DFT results

| crystal | space group | system | method | remark | calculated band-gap energy [eV] | observed |
|---|---|---|---|---|---|---|
| Fe-Pt-Bi compound FePtBi6 | C2/m, no. 12 | - | DFT-r2SCAN | - | 0.0 | - |
| lithium uranium oxide LiUO3 | R-3c, no. 167 | - | DFT-HSE06 | - | 3.4 | - |
| hafnium zirconium tin oxide Hf2ZrSnO8 | P-42m, no. 111 | - | DD-PBE0 | - | 5.9 | - |
| K3Ba6Bi2SbO3 | C2/m, no. 12 | - | DFT (LDA) | - | 0.2 | - |
| CsH5P2O8 | P-1 | +3% biaxial strain in the (100) plane | GW (G₀W₀@r²SCAN) | - | 8.8 | - |
| cesium copper iodide Cs3Cu2I | P4/mmm, no. 123 | - | DFT-HSE06 | doubtful: the gap is so narrow that the bands may be crossed or inverted | 0.1 | - |
| Pb2CuInO3S | P4/nmm | - | SCAN | - | 0.3 | - |
| Pt3S2Te2Se2 | - | 2D form, -1% in-plane biaxial strain | DFT-PBEsol | - | 0.6 | - |
| RbLiCdSe2 | I-4m2 | - | DFT-HSE06 | - | 2.5 | - |
| cubic perovskite SrFeO3 | Pm-3m | - | DFT-HSE06 | - | 0.0 | SrFeO3 (Pm-3m): band gap 0.0 eV (film, ellipsometry) |
| AgAlTe2 | I-42d | +3% biaxial strain in the (100) plane, other dimensions held | HSEsol | - | 1.8 | unstrained AgAlTe2 (chalcopyrite, I-42d): band gap 2.35 eV |
| AgSb2BiSe6 | - | 2D form | revTPSS | - | 0.7 | - |